First-principles data

According to DSH, AgSr2O2Br (R-3m, No. 166) has a theoretical band gap of 5.39 eV.
According to OFR2, NiFe2Mn (I4/mmm, No. 139) (remark: doubtful) has a magnetic moment of 0.48 μB/atom.
At the PBEsol level, Ag2BaS2 (I4/mmm, No. 139) shows a volume of 21.6 Å³/atom. Experimentally, Ag2BaS2 (P-3m1) has a volume of 23.97 Å³/atom (diffraction).
According to HISS+SOC, BaO (P6_3/mmc, No. 194) has a theoretical band gap of 4.05 eV. When BaO (Fm-3m) is measured, the band gap is 4.2 eV (single crystal).